Simulation summary

According to DFT-HSE06, Au3VSe4 in P-43m has a calculated electronic band gap of 1.28 eV.
At the TM level, the In3Se2 (10-11) surface in R-3m (10.5 Å film) shows a calculated electronic band gap of 0.00 eV.
At the PBEsol+DMFT level, a slab model of the (001) surface of Ti2Co (about 10 Å thick ({100} on the underlying cubic axes), with V for the outermost Ti) shows a calculated electronic band gap of 0.00 eV.
At the DFT-HSE06 level, the LaPtPdGa2 (100) surface in P4/nmm (8.6 Å film) shows a calculated electronic band gap of 0.00 eV.
At the HISS level, the Ta2Mn3Si (10-10) surface in P63/mmc (4.2 Å film) shows a calculated electronic band gap of 0.00 eV.
According to HSE12s, Mg2NF in I41/amd has a calculated electronic band gap of 3.79 eV.
At the DFT-r2SCAN level, the Fe4CoGa (110) surface in P4/mmm (8.1 Å film) shows a calculated electronic band gap of 0.00 eV.
At the HSE12 level, Mg3N2 (magnesium nitride) in P63/mmc shows a calculated electronic band gap of 2.91 eV. Experimentally, Mg3N2 (anti-bixbyite, Ia-3) has a band gap of 2.8 eV.
At the HSEsol level, HfZr2PtAuNiAl3 in Imm2 shows a calculated electronic band gap of 0.00 eV.
According to DFT-r2SCAN, CaGa2SnO6 in R-3 has a calculated electronic band gap of 3.95 eV.
According to DFT-r2SCAN, the (10-10) surface of MgYZn in P-62m (19.3 Å film) has a calculated electronic band gap of 0.00 eV.
According to DFT-HSE06, Sc6IrO12 in R-3 has a calculated electronic band gap of 2.06 eV.
According to DFT-HSE06, the CaZnO2 (10-10) surface in P3121 (15.7 Å film) has a calculated electronic band gap of 3.67 eV.
At the DFT-PBEsol level, the Y2HfN3 (110) surface in I4/mmm (9.5 Å film) shows a calculated electronic band gap of 0.00 eV.
According to r2SCAN+rVV10, the Hf2PdNi3Al2 (11-20) surface in P3m1 (10.2 Å film) has a calculated electronic band gap of 0.00 eV.
According to HSE06+D3(BJ), a nanosheet of GeP (germanium phosphide) in R-3m (3 layers) has a calculated electronic band gap of 0.82 eV. In the lab, bulk GeP (C2/m) shows a band gap of 0.9 eV.
According to WC, Sn2PbP2Se6 in P-3 (remark: doubtful: the gap is so narrow that the bands may be crossed or inverted) has a calculated electronic band gap of 0.04 eV.
According to DFT (LDA), HfTi2Al4 in I4/mmm has a calculated electronic band gap of 0.00 eV.
According to DFT-HSE06, the Pd2Cu2Sn (110) surface in C2/m (10.1 Å film) has a calculated electronic band gap of 0.00 eV.
According to DFT-HSE06, the TiIrO4 (010) surface in Pmn21 (9.1 Å film) has a calculated electronic band gap of 0.00 eV.
At the r2SCAN+SOC level, the Ba2SrCa (11-20) surface in R3m (6.2 Å film) shows a calculated electronic band gap of 0.00 eV.
According to HSE06+D3(BJ), TaSe2 in Cmce has a calculated electronic band gap of 0.00 eV. In the lab, TaSe2 (2H, P63/mmc) shows a band gap of 0 eV (a metal, no gap).
At the DFT-HSE06 level, Pt5Se3S in P1 shows a calculated electronic band gap of 0.00 eV.
At the r2SCAN+rVV10 level, 3R-tantalum disulfide in R3m shows a calculated electronic band gap of 0.00 eV.
At the HISS level, Rh4Al in I4/m shows a calculated electronic band gap of 0.00 eV.
At the HISS level, the HfNbCS (11-20) surface in P-6m2 (5.0 Å film) shows a calculated electronic band gap of 0.00 eV.
According to DFT-PBEsol, a slab model of the (0001) surface of Hf2Se (dihafnium selenide) (about 12 Å thick, with Ti for the outermost Hf) has a calculated electronic band gap of 0.00 eV.
At the HISS level, the AuSnAs (100) surface in C2 (13.3 Å film) shows a calculated electronic band gap of 0.00 eV.
At the HISS level, RbK2TiCl6 in R-3 shows a calculated electronic band gap of 4.20 eV.
According to DFT-r2SCAN, CaYPd4Al2 in P-6m2 has a calculated electronic band gap of 0.00 eV.
According to PBEsol+DMFT, TiSn2S4Te2 in Cm has a calculated electronic band gap of 0.00 eV.
At the HISS level, a (11-20) film of CaNbB4 (about 8 Å thick, with Sr for the outermost Ca) shows a calculated electronic band gap of 0.00 eV.